DFT results

DFT-LDA run on KBaP (F-43m) finished: volume per atom = 34.2 Å³ per atom
optB86b-vdW run on LuCo2Ga2 (I4/mmm, No. 139) finished: density of states within about 0.2 eV of the Fermi energy = 0.536 states/eV per atom
r²SCAN+D3(BJ) run on Ge2S3H2 (R-3, No. 148), at 3 GPa finished: volume per atom = 17.8 Å³ per atom
HSE06 hybrid DFT run on Pb2Sn2HgS5 (R3m, No. 160) finished: calculated Eg = 0.50 eV
DFT (PBEsol) run on NbIr2Al5 (I4/mmm, No. 139) (remark: without LO-TO splitting) finished: ω_max(Γ) = 381 cm⁻¹
BLYP run on Y3AlTe6 (R-3, No. 148) (remark: doubtful: it includes the strain energy of another functional's geometry) finished: formation energy from the elements = -1.18 eV atom⁻¹
r2SCAN meta-GGA run on B19 VPt (Pmma), +1.2% uniaxial strain along [100] finished: calculated Eg = 0.00 eV
r2SCAN meta-GGA run on WCu3Al2 (P6_3/mmc, No. 194) finished: volume per atom = 13.2 Å³ per atom
DFT-LDA run on RuSe2 (P42/mnm) finished: volume per atom = 19.4 Å³ per atom [expt.: RuSe2 (Pa-3): volume 17.41 Å³/atom (diffraction)]
rev-vdW-DF2 run on NbSnS2Se2 (P-3m1, No. 164) finished: a = 3.588 Å, unit-cell parameter c = 11.97 Å, density = 5.397 g/cm^3, average nearest-neighbour interatomic distance = 2.600 Å
r2SCAN meta-GGA run on Sc2MnAgC (P4/mmm) (remark: not the ground state; doubtful) finished: B0 = 108 GPa
rVV10 run on CO2 (P4_2/mnm, No. 136), at 0.5 GPa (remark: doubtful: two programs disagree under rVV10) finished: volume per atom = 13.4 Å³ per atom [expt.: CO2 (Pa-3) at ambient pressure: volume 14.82 Å³/atom (150 K, diffraction)]